DFT results

tetragonal perovskite SrSnO3, under biaxial strain of -1.5% in the (001) plane by HSE (remark: doubtful) → reciprocal of the direction-averaged inverse hole effective mass 2.075 m_e
YSe2 (P42/mnm) by r²SCAN → V/N 31.1 Å^3/atom
Ca3YNP2 (Immm), at the lattice parameters of Ca3LaNP2 by r²SCAN → calculated VBM–CBM gap 1.05 eV
lithium niobite (LiNbO2), under uniaxial strain of +1.5% in the [1-100] direction by mTASK → calculated VBM–CBM gap 1.93 eV
Ti2HfTaC2N2 (C2/m) by HSE → DOS within ~0.4 eV of EF 0.265 states/eV per atom
Ca2Sn3O8 (C2/m) by SevenNet-l3i5 (machine-learned potential) → Hill-averaged shear modulus GH 43.33 GPa, polycrystalline Young's modulus (Hill) 114.4 GPa, Poisson's ratio (Voigt–Reuss–Hill average) 0.320, polycrystalline longitudinal elastic wave velocity vl 5.718 km/s, transverse sound velocity vt of the polycrystalline aggregate 2.941 km/s, Debye characteristic temperature from elastic data 403.1 K
Mg4La4CdHg3In4 (P-43m) by optB86b-vdW → calculated VBM–CBM gap 0.00 eV
Fe2P2O7 (P21/c) by SevenNet-0 (machine-learned potential) → V/N 11.4 Å^3/atom; vs measured: volume 10.37 Å³/atom (296 K, diffraction)
Pb4ZnS4Se (R3m) by HSE → calculated VBM–CBM gap 1.37 eV
MgIn2GaSn2 (Ibam) by SOGGA11 (remark: doubtful: it includes the strain energy of another functional's geometry) → E_f -0.10 eV per atom
BaB2PbO6 (R-3) by N12 → E_f -2.20 eV per atom
Mn2SnGe (I4mm), under biaxial strain of +2% in the (001) plane by r2SCAN+SOC → V/N 15.3 Å^3/atom